Calculated properties

Sn4S3Se4Te [P3m1] was studied in DFT-LDA, where its near-Fermi-level density of states (DOS, window half-width ≈ 0.4 eV) equals 0.164 states/eV per atom.

Within DFT (PBE), GaAlN2 [Cm] (Cm order with 44% unlike pairs) is found to have a crystal density of 4.626 g/cm3, an average nearest-neighbor distance of 1.922 Å, an a-axis lattice constant of 11.65 Å, a b lattice parameter of 3.173 Å, a c-axis lattice parameter of 7.522 Å and a β (conventional cell) of 105.0 degrees.

Mg₄ZrSnSi₂N₈ [P1] was studied in PET-OMAD-S (machine-learned potential), where its average volume per atom equals 12 Å3/atom.

Within revPBE, KLaHf2O6 [Amm2] is found to have an average volume per atom of 14 Å3/atom.

GeBiSb₃S₇ [P3m1] was studied in DFT-LDA, where its calculated minimum direct band gap equals 0.337 eV.

MnFe₂Ni₂ [I4mm] (+2% uniaxial strain along [001], other dimensions held) was studied in MEAM (force field), where its strain energy equals 3.065 meV atom⁻¹ and its σ (uniaxial, tension positive) equals 4.176 GPa.

Al₄P₃As [Amm2] was studied in PET-OMAD-S+D3(BJ) (machine-learned potential), where its average volume per atom equals 20 Å3/atom.

Within r2SCAN meta-GGA, body-centered cubic molybdenum (at 3 GPa) is found to have an average volume per atom of 16 Å3/atom. Experimentally, Mo (Im-3m) at ambient pressure has a volume of 15.58 Å³/atom (diffraction).

Cd₃SeTe₂ [Imm2] (+2.25% biaxial strain in the (001) plane) was studied in GLLB-SC, where its calculated E_gap equals 1.2 eV.

Within r²SCAN+D3(BJ), In2SeS [P-6m2] is found to have an average volume per atom of 28 Å3/atom.

Within MACE-MPA-0+D3(BJ) (machine-learned potential), magnesium germanium nitride [R3̄m] is found to have a second-order elastic constant C44 of 110.2 GPa, a Voigt-Reuss-Hill Poisson ratio ν_VRH of 0.229, a polycrystalline longitudinal elastic wave velocity vl of 8.243 km s⁻¹, a polycrystalline transverse sound velocity of 4.886 km s⁻¹ and an elastic-constant Debye temperature TD of 757.9 K.

TiGeSiO6 [P2] was studied in r2SCAN meta-GGA, where its formation energy per atom equals -2.7 eV atom⁻¹.